## InGa3Al2N6 in P3m1, -0.75% biaxial strain in the (0001) plane
GGA-PBEsol results
mean atomic volume: 11.6 A^3/atom

## Cs2RuCl6 in Fm-3m, +0.75% uniaxial strain along [001]
CHGNet 0.3.0 (machine-learned potential) results
mean atomic volume: 32.7 A^3/atom

## monoclinic ordered YAlGe0.5Si0.5 in C2/m, monoclinic, -1.5% isotropic strain within the (100) plane
PET-OMAD-S (machine-learned potential) results
mean atomic volume: 19.0 A^3/atom

## tetragonal Bi2O2Te (bismuth oxytelluride) in I4/mmm, tetragonal
PET-MAD-S 1.6 (machine-learned potential) results
mean atomic volume: 20.3 A^3/atom

## HfTiN2 in Pmmn
PET-MAD-S 1.6 (machine-learned potential) results
mean atomic volume: 10.5 A^3/atom

## triclinic ScGaGeSiO7 in P1, triclinic, -2% isotropic strain within the (001) plane
MACE-MPA-0 (machine-learned potential) results
mean atomic volume: 11.4 A^3/atom

## hexagonal BiTeCl (bismuth tellurochloride) in P6_3mc, hexagonal, uniaxial strain ∥ [0001]: +1.5%
DFT-LDA results
mean atomic volume: 30.8 A^3/atom

## monoclinic ordered Ga0.5Al0.5P0.5Sb0.5 in Cm, monoclinic
GGA-PBE results
mean atomic volume: 25.1 A^3/atom

## orthorhombic HfSiO4 (hafnium silicate) in Cmmm, orthorhombic
DFT-LDA results
mean atomic volume: 10.0 A^3/atom
lab value: HfSiO4 (I41/amd): volume 10.73 Å³/atom (diffraction)

## trigonal Sn3Ge2Si in P3m1, trigonal
DFT-LDA results
mean atomic volume: 26.8 A^3/atom

## monoclinic GeSiN2O in P2_1, monoclinic, +1.2% isotropic strain within the (001) plane
GGA-PBE results
mean atomic volume: 13.4 A^3/atom

## Ba4PbTi5O15 in P4/mmm, +0.75% biaxial strain in the (001) plane
PET-MAD-S 1.6 (machine-learned potential) results
mean atomic volume: 12.7 A^3/atom